Calculated properties

With DFT (r2SCAN), we obtain for the Cd_Mn defect in Sr3MnN3 (Cmcm) (substitution level 1/4) a maximum local spin moment of 1.474 μB.
Calculations on MgBeZn2Te4 (P3m1) with HLE16 yield a CBM effective mass of 0.20 m₀.
Calculations on TiTaCo2Al4 (P4mm) with DFT (r2SCAN) yield a DOS near EF (about ±0.4 eV) of 0.617 states/eV per atom.
Calculations on Ga5As3Se3 (Pmm2) with PET-OMAD-S (machine-learned potential) yield a B0 of 44 GPa.
Calculations on HfPtGa6 (R-3m) with hybrid DFT (HSE06) yield a B0 of 96 GPa.
With DFT (r2SCAN), we obtain for the Ca_Na defect in ordered Na0.5Li0.5BaH3 (P4/mmm) (substitution level 1/4) (remark: doubtful) a total spin magnetic moment of the cell of 0.184 μB and a maximum local spin moment of 0.010 μB.
Calculations on the Co_Ni defect (site 1 of 2) in Ni3Al2 (Fdd2) (substitution level 1/18) with r2SCAN+rVV10 yield an energy of substitution of 0.79 eV.
With hybrid DFT (HSE06), we obtain for a (100)-oriented ordered CdS0.25Se0.5Te0.25 surface (I-42m) (slab thickness = 15.3 Å) (remark: doubtful: the cell's symmetry or starting geometry may have kept it from a lower structure) a surface energy σ of 0.68 J m⁻².
Calculations on a neutral Cs vacancy in Cs2LiTlCl6 (Fm-3m) (30-atom cell) with DFT (r2SCAN) (remark: doubtful: the moment doesn't fit the electron count, so bands are partly filled on this k-mesh) yield a calculated largest spacing between adjacent energy levels near the Fermi level of 3.748 eV and a calculated E_LUMO − E_HOMO of 0.000 eV.
Calculations on Sb substituting for P (4-fold site) in Sr2MnPt7P3 (F222) (1 in 6) with hybrid DFT (HSE06) yield a total spin magnetic moment of the cell of 10.9 μB and a maximum local spin moment of 4.510 μB.
With hybrid DFT (HSE06), we obtain for the (001) surface of SrNi4P2 (P42/mnm) (7.0 Å film) a DOS near EF (about ±0.2 eV) of 0.573 states/eV per atom.
Calculations on a (010)-oriented K2TlBr3 surface (Immm) (slab thickness = 16.3 Å) with SCAN yield an electron affinity χ of 1.82 eV.
With DFT (PBEsol), we obtain for ZnSn2Bi (R3m) a ΔHf of 0.08 eV atom⁻¹.
Calculations on Hg substituting for Ga in delafossite CuGaO2 (R-3m) (14.3% Hg) with TM (remark: doubtful: the cell isn't fully relaxed) yield a total spin magnetic moment of the cell of 1 μB and a maximum local spin moment of 0.124 μB.
With DFT (LDA), we obtain for Ta3Nb2VN3 (Cm) a DOS near EF (about ±0.4 eV) of 0.467 states/eV per atom.
With DFT (PBEsol), we obtain for the Hg_Zn defect in CaCu8Zn4 (C2/m) (substitution level 1/8) a DOS near EF (about ±0.4 eV) of 0.352 states/eV per atom.
With r2SCAN+SOC, we obtain for a freestanding sheet of HfTaS2Se2 (Cm) (thickness 1 layer) (remark: doubtful: it includes the strain energy of another functional's geometry) a ΔHf of -1.32 eV atom⁻¹.
Calculations on a slab cut parallel to the (0001) plane of elemental rhodium (Rh) (approximately 13 Å thick) with hybrid DFT (HSE06) yield a work function of 4.88 eV.
With r2SCAN+D3(BJ)-ATM, we obtain for the Zr_Hf defect in HfPd6Al (P4/mmm) (substitution level 1/4) an energy of substitution of 0.12 eV.
Measurements on the (001) surface of TiO2 (P42/mnm) find an ionisation energy of 7.36 eV (single crystal, (001) face, photoelectron spectroscopy). Calculations on the (001) surface of rutile TiO2 (P42/mnm) (7.4 Å film) with DFT (r2SCAN) yield an ionization energy of 5.94 eV.
With hybrid DFT (HSE06), we obtain for Cl substituting for F (site 2 of 5) in Ag3HfF7 (Cm) (7.14% Cl) a calculated largest spacing between adjacent energy levels near the Fermi level of 3.262 eV and a calculated E_LUMO − E_HOMO of 3.262 eV.
With AM05, we obtain for palmierite-type Ba3Nb2O8 (remark: doubtful: it includes the strain energy of another functional's geometry) a ΔHf of -2.87 eV atom⁻¹.
With DFT (r2SCAN), we obtain for a (10-10)-oriented ZrPo surface (P63/mmc) (slab thickness = 16.3 Å) a mean NN distance of 2.963 Å, a slab thickness between the outermost nuclei of 15.88 Å and a minimum nearest-neighbour distance of 2.840 Å.
With DFT (PBEsol), we obtain for a (110)-oriented Cu8As surface (I4/mmm) (slab thickness = 10.8 Å) a DOS near EF (about ±0.2 eV) of 0.336 states/eV per atom.